Calculated properties

When wurtzite AlN in P63mc (+1% uniaxial strain along [0001]) is calculated with DFT (PBE), the mean transverse strain is -0.186 %. We ran rVV10 on tungstenite (WS2) in P6_3/mmc, hexagonal and found that its hole mass (harmonic mean over directions) is 0.679 m_e. When WS2 (single-layer 2H, P63/mmc) is measured, the hole mass is 0.45 m_e (monolayer, doped, 85 K, ARPES). We ran DFT-LDA on BiRbK2Br6 in Fm-3m, cubic and found that its calculated band gap is 3.29 eV. We ran DFT (PBEsol) on InBPSb in R3m, rhombohedral (at 3 GPa) and found that its volume is 20.8 Å³/atom. When MgGeTe3 in Pm, monoclinic is calculated with PBE0 (remark: doubtful: the step to a band edge, which was taken from another method's bands, may not hold here), the calculated smallest direct gap is 1.602 eV. We ran PET-OMAD-S+D3(BJ) (machine-learned potential) on Bi6TeSe5 in P3m1 and found that its shear modulus (Hill average) is 19.19 GPa, its Young's modulus (Hill average) is 50.70 GPa, its elastic constant C11 is 72.41 GPa, its elastic constant C12 is 28.38 GPa, its elastic constant C13 is 41.05 GPa and its elastic constant C33 is 59.67 GPa. We ran SevenNet-l3i5 (machine-learned potential) on Zn2Sn3S5 in I4/mmm, tetragonal (remark: without LO-TO splitting) and found that its top optical phonon is 269 cm-1. We ran PET-OMat-S (machine-learned potential) on MoW2 in Fmmm, orthorhombic (-3% uniaxial strain along [100]) and found that its volume is 15.8 Å³/atom. We ran revPBE on CsCl-type CoSi in Pm-3m and found that its net moment is 0.31 μB/atom. When NbYO4 in P-4m2, tetragonal is calculated with GW (G0W0 from PBE), the calculated smallest direct gap is 3.115 eV. Experiment gives NbYO4 (C2/c) a band gap of 4.1 eV. We ran PBE+D3(BJ) on AuHO in Aem2, orthorhombic (-2.4% biaxial strain in the (100) plane) and found that its volume is 12.3 Å³/atom. When AgMo in Cmmm, orthorhombic is calculated with WC, the density of states within about 0.2 eV of the Fermi level is 0.693 states/eV per atom and the mean Fermi velocity is 5.624 10⁵ m/s. We ran DFT (PBE) on rock-salt BaS in Fm-3m, cubic and found that its hole mass (harmonic mean over directions) is 0.591 m_e. We ran DFT (PBEsol) on MoCrB4 in P-6m2, hexagonal (on the lattice of WMoB4) and found that its calculated band gap is 0.00 eV. We ran DFT (PBE) on In2Ni3Ag in P-6m2, hexagonal and found that its density of states within about 0.2 eV of the Fermi level is 0.624 states/eV per atom. We ran DFT (PBEsol) on InGaAl2N4 in P-42m (+0.8% uniaxial strain along [001]) (remark: doubtful) and found that its hole mass (harmonic mean over directions) is 0.480 m_e.